{"compound": "wolframite-type MgMoO4", "space_group": "P2/c", "method": "HSE06", "mean atomic volume [Å^3/atom]": 11, "measured": "MgMoO4 (C2/m): volume = 13.23 Å³/atom (293 K, diffraction)"}
{"compound": "TlCuF3", "space_group": "I4/mcm", "method": "SevenNet-l3i5 (machine-learned potential)", "mean atomic volume [Å^3/atom]": 15}